| Crystal | Symmetry | Case | measured | Method | Result |
|---|---|---|---|---|---|
| CuAl3 | C2/m | Ga substituting for Al (next to 8 Al and 4 Cu), 2.08% Ga | - | GGA-PBE | near-Fermi-level density of states (DOS, window half-width ≈ 0.4 eV) 0.322 states/eV per atom |
| HfZrNb2N4 | Pmm2 | - | - | GGA-PBEsol | near-Fermi-level density of states (DOS, window half-width ≈ 0.4 eV) 0.364 states/eV per atom; formation energy referenced to the P6̄m2 phases of HfNbN₂ and ZrNbN₂ 0.117 meV atom⁻¹ |
| HfTaSi2 | R-3m | neutral Si interstitial, 28-atom cell | - | r2SCAN+rVV10 | near-Fermi-level density of states (DOS, window half-width ≈ 0.4 eV) 0.448 states/eV per atom |
| Ni | - | - | ordered moment = 0.62 μB (for Ni, neutron scattering) | GGA-PBEsol | near-Fermi-level density of states (DOS, window half-width ≈ 0.4 eV) 1.507 states/eV per atom; spin polarization near the Fermi level -66.76 %; highest spin moment of any atom 0.644 μB |